tetragonal Co₂KSe₂ (I4/mmm) by DFT (LDA) → density of states within about 0.2 eV of the Fermi level 0.873 states/eV per atom, spin polarisation near the Fermi level 27.65 %, largest spin moment on one atom 0.635 μB, magnetocrystalline anisotropy (positive for an easy axis) -0.172 meV/atom, magnetocrystalline anisotropy per volume (positive for an easy axis) -1.535 MJ/m³, orbital moment of the most magnetic element 0.017 μB; vs experimental value: ordered moment 0.72 μB (single crystal, for Co, SQUID-VSM magnetisation)
cubic Ca₆Cd₂N (Fm3̄m) by BEEF-vdW (remark: doubtful) → density of states within about 0.2 eV of the Fermi level 0.812 states/eV per atom
rutile ruthenia by DFT (LDA) → density of states within about 0.2 eV of the Fermi level 0.618 states/eV per atom
tetragonal Pd₆SbTe₂ (I4mm), under biaxial strain of +0.5% in the (001) plane by DFT-r2SCAN → density of states within about 0.2 eV of the Fermi level 0.473 states/eV per atom, energy relative to the unstrained cell 0.185 meV/atom, mean in-plane stress, positive in tension 0.457 GPa